First-principles data

LiGdSe2 (space group R-3m) by PBEsol => magnetic moment per atom 1.75 Bohr magnetons per atom
TaNb3N4 (space group Pmm2), -1.5% uniaxial strain along [010] by CHGNet 0.3.0+D3(BJ) (machine-learned potential) => V/N 10.8 A^3/atom
AlI4Li (space group No. 115) by PBE+D3 (remark: doubtful: it relaxed to a cell whose proportions differ from the given one's by over 8%) => V/N 34.2 A^3/atom
LiMg14Zr (space group No. 38) by PBEsol => cell parameter a 10.07 Å, lattice parameter b 6.415 Å, lattice parameter c 10.97 Å, mass density 2.054 g/cm3, ⟨d_NN⟩ 3.083 Å
CoFeNi (space group No. 107), +2% biaxial strain in the (100) plane, other dimensions held by r2SCAN => magnetic moment per atom 1.81 Bohr magnetons per atom; vs experimental value: unstrained Fe0.3333Co0.3333Ni0.3333 (alloy, Fm-3m): saturation moment per atom = 1.7 μB (5 K, SQUID magnetometry)
Ru2TaW (space group No. 47), at 5 GPa by PBEsol => average DOS within approximately ±0.2 eV of the Fermi level 1.029 states/eV per atom, average band velocity magnitude at E_F 4.349 10⁵ m/s
D023 Al3Hf, +1% uniaxial strain along [001] by PBEsol => mean transverse normal strain -0.183 %
Fe5Ge2HfSn2 (space group No. 8) by MACE-MPA-0 (machine-learned potential) => K_0 83 GPa
Cl6CsRbSn (space group No. 216) by PBEsol => V/N 29.7 A^3/atom
AsCdPRu (space group No. 160) by PET-OMAD-S (machine-learned potential) => V/N 21.0 A^3/atom
Ni2PtSi4Ti (space group No. 6) by PET-OMat-S (machine-learned potential) (remark: doubtful: it relaxed to a cell whose proportions differ from the given one's by over 8%) => enthalpy of formation -0.48 eV per atom
Al2InN3 (space group No. 36), +1.5% biaxial strain in the (001) plane by HSE06@PBE => calculated lowest direct bandgap 3.097 eV
C5Mo2TaW2 (space group No. 156) by PBE => average DOS within approximately ±0.2 eV of the Fermi level 0.287 states/eV per atom
Al2HfO6Zn (space group No. 164) by HSE06 => calculated band-gap energy 2.62 eV
AgAl (space group No. 194), on the lattice of CoAl by LDA => average DOS within approximately ±0.2 eV of the Fermi level 0.247 states/eV per atom
AgCrMo2O8 (space group No. 15) by PBE+U => magnetic moment per atom 0.00 Bohr magnetons per atom
C11b Ni2Ta, at 9 GPa by PET-OMAD-S (machine-learned potential) => V/N 12.3 A^3/atom; vs experimental value: Ni2Ta (I4/mmm) at ambient pressure: volume = 13.23 Å³/atom (diffraction)
B2 CoGa (space group Pm-3m), +3% biaxial strain in the (110) plane by r2SCAN => average DOS within approximately ±0.2 eV of the Fermi level 0.556 states/eV per atom, average band velocity magnitude at E_F 2.733 10⁵ m/s, elastic strain energy 20.62 meV/atom, direction-averaged in-plane stress σ_ip (positive for tension) 9.119 GPa
L12 Pd3Fe (space group Pm-3m) by r2SCAN => stiffness matrix element C44 100.5 GPa, largest local spin magnetic moment μ_spin 3.508 μB, Poisson's ratio (Hill) 0.326, longitudinal acoustic velocity (polycrystalline average) 5.166 km s⁻¹, polycrystalline shear wave velocity 2.626 km s⁻¹, Debye characteristic temperature from elastic data 360.1 K; vs experimental value: C44 = 90 GPa (L12 ordered (Cu3Au type), 80 K), ordered moment = 3 μB (for Fe, atomically ordered, neutron diffraction)
CO4Ti (space group No. 186) by PBEsol => mass density 2.104 g/cm3, ⟨d_NN⟩ 1.445 Å, cell parameter a 5.177 Å, lattice parameter c 8.423 Å, avg. NN distance at the C site (4 neighbors) 1.376 Å
O5PbW (space group No. 6) by r2SCAN => hole effective mass (harmonic mean over directions) 1.933 m_e
ordered Sn0.5Ge0.5S0.25Se0.75 (space group No. 6) by r²SCAN+rVV10 => minimum distance from Se to its nearest neighbors 2.523 Å, largest Se–ligand distance in the first coordination shell 2.806 Å
C3NbTaV (space group No. 156) by MACE-MPA-0 (machine-learned potential) => enthalpy of formation -0.50 eV per atom
2H-CSi (space group No. 186), +0.75% biaxial strain in the (0001) plane by PBE => V/N 10.7 A^3/atom; vs experimental value: unstrained CSi (P63mc): volume = 10.34 Å³/atom (diffraction)
BeS2SeZn2 (space group No. 44) by PBEsol => V/N 18.4 A^3/atom
Pt4Sn3Zn3 (space group No. 10), on the lattice of Pt4Zn3Ge3 by PBE => ⟨d_NN⟩ 2.555 Å, average first-shell bond length around the Sn site 2.847 Å
AlCdS7Y3 (space group No. 173) by PBEsol => enthalpy of formation -1.64 eV per atom
Ta3NbO10 (space group Pm), -1.6% biaxial strain in the (001) plane by LDA => largest Nb–ligand distance in the first coordination shell 2.234 Å, perpendicular strain ε_⊥ along the (001) normal 1.290 %
Cr2N5W3 (space group No. 187) by LDA (remark: doubtful) => largest local spin magnetic moment μ_spin 0.010 μB, DOS spin polarization near E_F 8.64 %
Sn (space group Pm-3m) by PBE => average band velocity magnitude at E_F 13.01 10⁵ m/s
ordered PtSe1.75Te0.25 (space group No. 8), -1.6% biaxial strain in the (001) plane by r²SCAN+D3(BJ) => calculated band-gap energy 0.00 eV
ordered Cs1.5K0.5AgSb (space group No. 6) by PET-OMat-S (machine-learned potential) => frequency of the lowest Γ-point optical mode (negative values denote imaginary frequencies) 33.77 1/cm